According to r2SCAN meta-GGA, a neutral cesium-on-potassium antisite defect (Cs_K) in orthorhombic K2CsBr3 (space group No. 71) (simulation box of 30 atoms) has a calculated largest eigenvalue gap in the neighborhood of the Fermi level of 4.929 eV and a calculated energy gap between occupied and unoccupied states of 4.929 eV.

At the HSE06 hybrid DFT level, triclinic AlGa5MgN2P5 (space group No. 1) (pair in the far arrangement) shows a calculated largest eigenvalue gap in the neighborhood of the Fermi level of 1.262 eV and a calculated energy gap between occupied and unoccupied states of 0.000 eV.

At the HSE06 hybrid DFT level, gold substituting for titanium (Au_Ti) in Ruddlesden–Popper Ti2Sr3O7 (space group No. 139) (substitution level 1/8) shows a calculated largest eigenvalue gap in the neighborhood of the Fermi level of 0.897 eV and a calculated energy gap between occupied and unoccupied states of 0.000 eV. When undoped Ti2Sr3O7 (I4/mmm) is measured, the band gap is 3.22 eV (powder, photoelectrochemical photocurrent spectrum).

According to DD-PBE0, Sc2InAlN4 (space group R3m) has a calculated largest eigenvalue gap in the neighborhood of the Fermi level of 1.842 eV and a calculated energy gap between occupied and unoccupied states of 1.842 eV.